DFT results

Cr4SnSe8 in F-43m; DFT (r2SCAN); magnetization M: 0.9 μB per atom
vanadium molybdenum sulfide (V3MoS8) in #8; r2SCAN+rVV10; magnetization M: 0.2 μB per atom
SrCu4TiO(PO4)4 in #90; DFT (r2SCAN); magnetization M: 0.0 μB per atom
potassium iron selenide (KFe2Se3) in #63; DFT (r2SCAN); magnetization M: 0.0 μB per atom
RbFe(SO4)2 in #147; r2SCAN+U; magnetization M: 0.0 μB per atom
Mg6GaO8 in Fm-3m; DFT (r2SCAN); magnetization M: 0.1 μB per atom
Na2Cu2TeO6 in #12; DFT (r2SCAN); magnetization M: 0.0 μB per atom
zinc chromium telluride (ZnCr2Te4) in #227; r2SCAN+rVV10; magnetization M: 0.9 μB per atom
MnRhP in P-62m; DFT (r2SCAN); magnetization M: 0.0 μB per atom; vs expt.: saturation moment per atom = 1.067 μB (single crystal, 2 K, SQUID magnetometry)
Ca2LaRuO6 in Pc; DFT (r2SCAN); magnetization M: 0.0 μB per atom
La8Cu3O16 in P1; DFT (r2SCAN); magnetization M: 0.0 μB per atom
Sr2PtN2 in I4/mmm; DFT (r2SCAN); magnetization M: 0.0 μB per atom